Simulation summary

Formula; Space group; System; experiment; Theory; Result
AgAl2Cl7; C2, #5; -; -; r2SCAN+rVV10; ΔEf -1.56 eV/atom
Rb3BiV2O8; P-3m1, #164; -; -; HSE06; theoretical bandgap energy 4.59 eV
Cs2Pt3S4; Fmmm, #69; -; volume = 26.22 Å³/atom (diffraction); PBE; mean atomic volume 28.7 A^3/atom
K3Fe2Cl9; Cm, #8; -; -; r2SCAN+U+rVV10; "site magnetic moment (max.) 3.97 Bohr magnetons; saturation magnetisation μ_0M_s 0.00 T; FM stabilisation energy against the most favourable competing order -59.7 meV per magnetic atom"
KBiS2; Fd-3m; -; KBiS2 (R-3m): volume = 27.18 Å³/atom (293 K, diffraction); PBE; mean atomic volume 27.6 A^3/atom
K2AuBi; Cmcm; -; -; HSE06; ΔEf -0.48 eV/atom
NaLi2Sb; Fm-3m; -; -; DD-r2SCANH with spin-orbit coupling; theoretical bandgap energy 1.48 eV
Mg4Ni2GeO8; I4/mmm, #139; -; -; HSE06; theoretical bandgap energy 4.95 eV
Ta5Ni13Se2; Immm, #71; nonmagnetic calculation; -; r2SCAN+rVV10; "crystallographic density Dx 11.09 g/cc; cohesion energy 5.91 eV/atom; N(EF) 0.339 per eV per atom"
BaCdOS; Cmcm, #63; -; -; r2SCAN; "crystallographic density Dx 5.68 g/cc; cohesion energy 4.06 eV/atom"
PtPb2; I4/mcm, #140; -; -; PBE; mean atomic volume 24.6 A^3/atom
Fe2TeO6; P42/mnm; -; ordered moment = 4.19 μB (powder, for Fe, 4.2 K, neutron diffraction); r2SCAN+rVV10; "site magnetic moment (max.) 3.89 Bohr magnetons; saturation magnetisation μ_0M_s 0.00 T; FM stabilisation energy against the most favourable competing order -134 meV per magnetic atom"